First-principles data

Y3Sc2GaN6 in P4/mmm was studied in HLE17, where its direction-averaged hole mass mh (harmonic mean) equals 0.381 m0.
Within r²SCAN, MgZnAl4O8 in R3m is found to have a direction-averaged hole mass mh (harmonic mean) of 1.340 m0.
Within HSE06, ZrMn2 in I4/mmm is found to have a lowest zone-centre optic mode frequency (negative when imaginary) of 140.9 cm⁻¹.
MgScSn2 in P4/mmm was studied in MACE-MPA-0 (machine-learned potential), where its lowest zone-centre optic mode frequency (negative when imaginary) equals 89.99 cm⁻¹.
Within GGA-PBEsol, Sc2PBi in P6_3/mmc (+0.5% biaxial strain in the (11-20) plane) is found to have a calculated Eg of 0.0 eV.
Within rSCAN, CsRbLi4AsP in Pmm2 (remark: doubtful) is found to have a direction-averaged hole mass mh (harmonic mean) of 0.493 m0.
Within PET-OMat-S (machine-learned potential), chalcopyrite CuBSe2 in I-42d (-4.5% biaxial strain in the (100) plane) is found to have a lowest zone-centre optic mode frequency (negative when imaginary) of 47.59 cm⁻¹.
Within r²SCAN, Lu2ZnTiO6 in R-3 (on the lattice of La2ZnTiO6) is found to have a lowest zone-centre optic mode frequency (negative when imaginary) of 102.4 cm⁻¹, an average high-frequency dielectric constant of 4.775, a n∞ (orientational average) of 2.185 and a birefringence Δn (ne − no) of 0.014.
Within MEAM (force field), L12-ordered Ni3Co (+0.8% biaxial strain in the (001) plane) is found to have a volume per atom of 11 Å3/atom.
W2N in Pnnm was studied in GGA-PBEsol, where its heat of formation equals -0.2 eV atom⁻¹. In the lab, W2N (face centred cubic, Fm-3m) shows a formation enthalpy of -71 kJ/mol, or -0.245 eV/atom.
Within r²SCAN, δ′-NbN in P63/mmc (-0.75% uniaxial strain along [1-100]) is found to have a lattice parameter a of 2.955 Å, a c-axis length of 5.587 Å, a mass density of 8.363 g/cm³, an average nearest-neighbor distance ⟨dNN⟩ of 2.204 Å, a minimum distance from N to its nearest neighbors of 2.204 Å and a maximum first-shell bond length around nitrogen of 2.210 Å. Measurements on unstrained NbN (δ', hexagonal, P63/mmc) find a = 2.965, c = 5.535 Å. Measurements on unstrained NbN (δ, cubic, B1 (rock-salt), Fm-3m) find a density of 8.47 g/cm³ (calculated from X-ray lattice constants).
Within HSE06, CdSe in Pmmn is found to have a calculated Eg of 1.6 eV. Experimentally, CdSe (hexagonal (α)) has a band gap of 1.7 eV (direct).
In2GaP3 in I-4m2 (-1.5% biaxial strain in the (001) plane) was studied in GGA-PBEsol, where its total energy per atom referenced to zero strain equals 3.548 meV/atom and its average in-plane stress (tensile positive) equals -1.598 GPa.
Within GFN1-xTB (tight binding), Sn7Ge4Si in P3m1 (+2.4% biaxial strain in the (0001) plane) is found to have a total energy per atom referenced to zero strain of 8.617 meV/atom and an average in-plane stress (tensile positive) of 1.987 GPa.
CaPtAs2O8 in C2/m (+1% biaxial strain in the (001) plane) was studied in r²SCAN, where its εs equals 13.
Within r²SCAN, RuPSe in P2_1/c (+0.75% biaxial strain in the (001) plane) (remark: without LO-TO splitting) is found to have a top zone-centre optical mode of 373 cm⁻¹.
Ir3PtCu4 in P4/mmm was studied in MS1, where its density of states within about 0.2 eV of the Fermi energy equals 1.365 states/eV per atom.
Within GGA-PBEsol, L11 CuNi (remark: without LO-TO splitting) is found to have a top zone-centre optical mode of 298 cm⁻¹.
fluorite CeO2 (-0.75% uniaxial strain along [001]) was studied in M05, where its calculated lowest direct band-gap energy E_dir equals 4.557 eV. In the lab, unstrained CeO2 (cubic fluorite, Fm-3m) shows a smallest direct gap of 3.27 eV (powder, UV-vis absorption).
Within BLYP, Cd3Pd in I4/mmm is found to have a volume per atom of 21 Å3/atom.
Within GGA-PBEsol, Be2ZnAs2 in P3m1 is found to have a heat of formation of 0.0 eV atom⁻¹.
Within SevenNet-0 (machine-learned potential), Pd3In in Pm-3m (-1.6% uniaxial strain along [110]) (remark: without LO-TO splitting) is found to have a top zone-centre optical mode of 173 cm⁻¹.
Within r²SCAN, Au4CuSn in Cmmm (remark: doubtful) is found to have a ρ(300 K) of 14 μΩ·cm.
Within HSE06, ScPtP in F-43m is found to have a volume per atom of 18 Å3/atom.
Within MACE-MPA-0 (machine-learned potential), ZnRuAs in P4/nmm is found to have a bulk modulus K of 104 GPa.
Within HISS, KAg2SbSe4 in I-42m (-1% biaxial strain in the (100) plane) is found to have a calculated lowest direct band-gap energy E_dir of 2.169 eV, a total energy per atom referenced to zero strain of 0.473 meV/atom and an average in-plane stress (tensile positive) of -0.259 GPa.
Al3PAs2 in I-4m2 was studied in vdW-DF3-opt1, where its heat of formation equals -0.6 eV atom⁻¹.
Within GGA-PBEsol, Pb2CdS3 in P-3m1 is found to have a C13 of 52.86 GPa, a C33 of 94.88 GPa, a C44 of 33.91 GPa, a Poisson's ratio (Voigt–Reuss–Hill average) of 0.326, a polycrystalline longitudinal sound velocity of 3.749 km/s and an isotropic aggregate VS of 1.904 km/s.
Within PET-MAD-S 1.6 (machine-learned potential), PbS in R3m is found to have a volume per atom of 32 Å3/atom. Measurements on PbS (Fm-3m) find a volume of 25.86 Å³/atom (120 K, diffraction).
NiWO4 in P-1 was studied in AM05 (remark: not the ground state), where its maximum local spin moment equals 1.508 μB. When NiWO4 (P2/c) is measured, the ordered moment is 2.25 μB (for Ni, by neutron diffraction, on a single crystal).
K3GeSe3 in C2/m (-1.2% biaxial strain in the (010) plane) was studied in r²SCAN, where its volume per atom equals 31 Å3/atom.
TiSi4C5 in I-4 was studied in GGA-PBEsol, where its lowest zone-centre optic mode frequency (negative when imaginary) equals 284.4 cm⁻¹, its average high-frequency dielectric constant equals 9.869, its lattice thermal conductivity at room temperature, averaged over x, y and z equals 110.3 W/(m·K), its lattice thermal conductivity perpendicular to the c axis at room temperature equals 108.7 W/(m·K), its lattice thermal conductivity κL along c at room temperature equals 113.5 W/(m·K) and its isotropic average of the lattice thermal conductivity tensor at room temperature in the absence of isotopic disorder equals 119.3 W/(m·K).